B1 CdO
functional: DFT-LDA
longitudinal sound speed in the polycrystalline material: 5.257 km/s
polycrystalline shear wave velocity: 2.494 km/s
elastic Debye temperature θ_D: 358.9 K
observed: Debye temperature = 415 K (cubic)

TiSi3O8 (space group P-4m2), +1% uniaxial strain along [001]
functional: GGA-PBEsol
volume: 18.8 Å³/atom

K4NiFe2O6 (space group C2/m)
functional: r²SCAN
maximum local spin moment: 2.720 μ_B

monoclinic Co2FeNbO6 (space group P21/c)
functional: r²SCAN
maximum local spin moment: 4.110 μ_B

orthorhombic TaWMo2N4 (space group Pmm2)
functional: PET-OMAD-S (machine-learned potential)
volume: 10.1 Å³/atom

trigonal S (space group P3121)
functional: PBE+D3(BJ)
elastic tensor component C13: 11.03 GPa
elastic tensor component C33: 123.7 GPa
elastic tensor component C44: 11.75 GPa
Poisson's ratio (Hill): 0.259
observed: S (amorphous, glassy): Poisson's ratio = 0.379 (273 K)

MgCd3Zn2S6 (space group P3m1), +2% biaxial strain in the (0001) plane
functional: GGA-PBEsol
harmonic mean of the directional hole effective masses: 0.387 m₀

rhombohedral ordered MgGe0.5Si0.5O3 (space group R3), (0001) plane strained biaxially by +2%
functional: rigid-ion Morse (force field)
strain energy per atom: 11.28 meV per atom
direction-averaged in-plane stress σ_ip (positive for tension): 9.119 GPa

In2SeS, sheet, +4.8% uniaxial strain along a shortest lattice vector
functional: GLLB-SC
calculated band gap E_g: 2.33 eV

cubic Ba2AlNbO6 (space group Fm-3m)
functional: GGA-PBE
ΔE_f: -2.93 eV/atom

tetragonal TlAlF4 (space group P4/mmm), uniaxial strain ∥ [001]: +1.5%
functional: RPBE
volume: 15.7 Å³/atom
observed: unstrained TlAlF4 (P4/mmm): volume = 14.36 Å³/atom (diffraction)

cubic Sr3VO4 (space group Pm-3m)
functional: HSE
magnetization M: 0.00 Bohr magnetons per atom

trigonal ScGa3O6 (space group P-3m1), fixed ScIn3O6 cell
functional: HSEsol
calculated direct gap E_g,dir: 2.279 eV

rhombohedral NaGaSTe (space group R3m)
functional: revPBE+D3(BJ)
remark: doubtful
harmonic mean of the directional hole effective masses: 0.564 m₀

ZrTaS3Te (space group P3m1)
functional: DFT-LDA
volume: 20.5 Å³/atom

2H-GaS, fixed GaSe cell
functional: rev-vdW-DF2
bulk modulus: 11 GPa
observed: unstrained GaS (P63/mmc): bulk modulus = 37 GPa

orthorhombic ordered Ga0.5Al0.5Sb0.25P0.25As0.5 (space group Aem2)
functional: GGA-PBEsol
volume: 23.5 Å³/atom

tetragonal LuScO2Br2 (space group P4mm), (001) plane strained biaxially by -1.2%
functional: SevenNet-l3i5+D3(BJ) (machine-learned potential)
remark: without LO-TO splitting
highest optical phonon frequency at Γ: 580 cm⁻¹

SnSi2 (space group Fm-3m)
functional: r²SCAN
ΔE_f: 0.89 eV/atom

rhombohedral ordered In1.5Ga0.5O3 (space group R3)
functional: GGA-PBE
unit cell dimension a: 5.455 angstrom
c: 14.45 angstrom
crystallographic density D_x: 6.827 g/cc
average nearest-neighbor distance ⟨d_NN⟩: 2.077 angstrom

MoSSe, sheet
functional: HSEsol
remark: doubtful
VBM depth below vacuum: 5.76 eV

CaH2O2, sheet
functional: r²SCAN
calculated direct gap E_g,dir: 4.461 eV

Ni2H (space group R-3m)
functional: LAK
DOS near E_F (about ±0.2 eV): 1.188 states/eV per atom
avg. Fermi velocity v_F: 2.339 10⁵ m/s
spin polarisation near the Fermi level: -76.49 %
maximum local spin moment: 0.584 μ_B

klockmannite CuSe (space group P63/mmc), +1.5% biaxial strain in the (0001) plane
functional: MACE-MPA-0 (machine-learned potential)
volume: 21.0 Å³/atom
observed: unstrained CuSe (P63/mmc): volume = 19.31 Å³/atom (diffraction)

tetragonal Sr2AsH (space group P4/mmm)
functional: GGA-PBE
minimum optical phonon frequency ω_min at the Γ point (imaginary modes negative): -26.47 cm⁻¹

TaNbCSi (space group R3m)
functional: LAK
DOS near E_F (about ±0.2 eV): 0.627 states/eV per atom
avg. Fermi velocity v_F: 5.138 10⁵ m/s

cubic ordered Sr0.5Ba0.5RuO3 (space group Fm-3m), at 8 GPa
functional: AM05
remark: doubtful
volume: 11.9 Å³/atom

monoclinic ordered Sc0.125Ga0.125Al0.75N (space group C2/m), (100) plane strained biaxially by -0.75%
functional: GGA-PBEsol
d_max from Ga to its first coordination shell: 2.143 angstrom
perpendicular strain ε_⊥ along the (100) normal: 0.595 %

WMoSe3Te (space group P3m1)
functional: LDA (VWN)
calculated band gap E_g: 0.72 eV

rhombohedral InBP2 (space group R3m)
functional: PET-OMat-S (machine-learned potential)
minimum optical phonon frequency ω_min at the Γ point (imaginary modes negative): 102.6 cm⁻¹

trigonal ordered SnS0.5Se1.5 (space group P3m1)
functional: r²SCAN
remark: doubtful: it includes the strain energy of another functional's geometry
ΔE_f: -0.43 eV/atom

tetragonal ordered Ti0.25Zr0.75O2 (space group I4/mmm)
functional: rigid-ion Morse (force field)
volume: 10.8 Å³/atom